Calculated properties

Calculations on O3-NaCoO2 (space group R-3m) with r²SCAN yield a theoretical smallest direct gap of 1.815 eV.
Calculations on rock-salt NaBr with GW (G0W0 from PBE) yield a theoretical smallest direct gap of 6.821 eV. Experimentally, NaBr (Fm-3m) has a band gap of 7.5 eV (NaCl structure).
With HSE, we obtain for HfSiC2 (space group P3m1) a theoretical smallest direct gap of 2.119 eV.
Calculations on InAl2As2Sb (space group I-4m2) with HSE yield a theoretical smallest direct gap of 1.336 eV.
With HSE, we obtain for AlB3N4 (space group P-43m) ([110]–[001] shear strain: +1.12%) a theoretical smallest direct gap of 4.887 eV.
Calculations on hexagonal Li3P (+2% biaxial strain in (0001), no Poisson relaxation) with GW (G0W0 from PBE) yield a theoretical smallest direct gap of 2.979 eV.
With GW (G0W0 from PBE), we obtain for CuAu-ordered Ga2PAs (space group P-4m2) a theoretical smallest direct gap of 1.938 eV. When GaP0.5As0.5 (alloy, F-43m) is measured, the smallest direct gap is 2.04 eV (polycrystal, 1e+17 carriers per cm³, 300 K, electroreflectance).
Calculations on BeZnSe2 (space group R3m) (biaxial ε_∥ = +0.5%, (0001) plane) with PBE0@PBE yield a theoretical smallest direct gap of 4.120 eV.
Calculations on antifluorite Na2O (external pressure of 7.5 GPa) with GW (G0W0 from PBE) yield a theoretical smallest direct gap of 4.519 eV.
Calculations on rock-salt MgO (external pressure of 1.5 GPa) with GW (G0W0 from PBEsol) yield a theoretical smallest direct gap of 7.297 eV. In the lab, MgO (Fm-3m) at ambient pressure shows a band gap of 7.77 eV.
Calculations on Al2AsSb (space group P-4m2) (uniaxial strain ε = -1.2% along [001]) with GW (G0W0 from PBE) yield a theoretical smallest direct gap of 1.290 eV.
Calculations on MgGeN2 (space group R-3m) with r²SCAN yield a theoretical smallest direct gap of 3.490 eV. In the lab, MgGeN2 (Pna21) shows a band gap of 4.28 eV (film, optical transmittance).